Benchmark for Sc6Ni16Si7 G-phase

Lattice constant a
- experiment: 11.444 Å (powder X-ray diffraction)
- experiment: 11.429 Å (Mg6Cu16Si7 type)
- calculated, GGA-PBE: 11.42 Å